First-principles data

| formula | space group | case | theory | remark | result | lab value |
|---|---|---|---|---|---|---|
| CsInCl3 | I4/m | - | vdW-DF3-opt2 | - | formation energy -1.66 eV per atom | - |
| type-I clathrate Ba4Cu3Ge20 | - | - | MS2 | - | atomic volume 22.0 A^3/atom | volume = 22.53 Å³/atom (diffraction) |
| L12 HfRh3 | - | - | r2SCAN+D3 | - | speed of sound for longitudinal waves 5.57 km s⁻¹; shear sound velocity 3.10 km s⁻¹; θ_Debye 416 K | Debye temperature = 400 K (Cu3Au type, calorimetric, annealed 3 h at 1700 °C, low-temperature specific heat) |
| iron(II) orthosilicate olivine | - | - | DFT (r2SCAN) | - | E_coh 5.62 eV per atom | - |
| CsGdZnTe3 | Cmcm | - | revPBE | in its own antiferromagnetic order | total magnetic moment per atom 0.00 Bohr magnetons per atom | - |
| zirconium tin carbide MAX phase | - | - | LAK | - | atomic volume 18.7 A^3/atom | - |
| Ba5(BO3)3F | Pnma | - | hybrid DFT (HSE06) | - | unit-cell edge length a 7.671 Å; b-axis lattice constant 14.912 Å; lattice constant c 10.282 Å | a = 7.608, b = 14.83, c = 10.287 Å (293 K, diffraction, on the paper's own axes) |
| rock-salt CaSe | Fm-3m | - | SCAN | without LO-TO splitting | highest optical phonon frequency at Γ 181 cm-1 | highest zone-centre phonon = 168 cm⁻¹ (single crystal, infrared reflection) |
| Ba2SmInTe5 | Cmc21 | - | HSE06+D3 | - | formation energy -1.56 eV per atom | - |
| B1 silver monochloride | - | - | HSEsol | of the electrons alone, at long wavelengths | refractive index (RI) 2.10; linear birefringence 0.000 | refractive index = 2.096 (chlorargyrite, at 486 nm) |
| Yb2CdS4 | Fd-3m | - | DFT-PBEsol | - | unit-cell edge length a 11.009 Å | a = 11.068 Å (spinel) |
| rock-salt KCl | Fm-3m | on the r2SCAN+rVV10 structure | hybrid DFT (HSE06) | on the structure from r²SCAN+rVV10 | ε∞ 2.25 | electronic permittivity = 2.2 (sylvite, above 10^12 Hz) |
| Cs2W3O9(TeO3) | P6_3 | - | revTPSS, Reuss's bound, as under hydrostatic pressure | - | K0 36 GPa | - |
| CuNb3O8 | P2_1/c | - | B3LYP | - | unit-cell edge length a 7.671 Å; b-axis lattice constant 5.092 Å; lattice constant c 15.635 Å; beta 106.63 ° | a = 7.536 Å (powder X-ray diffraction, on the paper's own axes) |
| CaZn2N2 | P-3m1 | on the r2SCAN structure | TASK | - | calculated band gap 1.67 eV | band gap = 1.9 eV (crystalline CaZn2N2, powder, 300 K, optical absorption) |
| Ga2SnGeS6 | Fdd2 | - | PBE0 | - | calculated smallest direct gap 2.80 eV | - |